Calculated properties

With PBEsol, we obtain for CeNi2P2 (No. 139) (+0.8% isotropic strain within the (100) plane) (remark: doubtful: the average over energy may be far from the value at the Fermi level itself, and can even change the other way) an electronic DOS in a window of about ±0.2 eV centered on the Fermi energy of 1.079 states/eV per atom.
With GAM, we obtain for HfCuSiP (P4/nmm) a volume per atom of 13.8 Å3/atom.
Experiment gives WB2 (P6/mmm) a = 3.02, c = 3.05 Å (diffraction). Experiment gives WB2 (hexagonal) a density of 12.75 g/cm³. With PBEsol, we obtain for AlB2-type WB2 (No. 191) a density of 13.10 g/cc, a ⟨dNN⟩ of 1.960 angstrom, a cell length a of 3.013 angstrom, a lattice parameter c of 3.313 angstrom and a mean distance between the tungsten site and the 12 closest atoms of 2.402 angstrom.
With r2SCAN, we obtain for N (No. 71) (under 3 GPa) a conduction-band effective mass of 1.55 m₀.